First-principles data

wolframite-type scandium niobate (P2/c), Y_{Nb}, 1 in 4
functional: DD-r2SCANH
theoretical widest band gap in the vicinity of the Fermi level: 3.924 eV
theoretical E_gap (HOMO-LUMO): 0.613 eV
net μ_spin per cell: 2 μB
largest local magnetic moment (spin contribution): 0.422 μB
experiment: undoped ScNbO4 (monoclinic wolframite-type, P2/c): band gap = 4.8 eV (powder, UV-vis diffuse reflectance)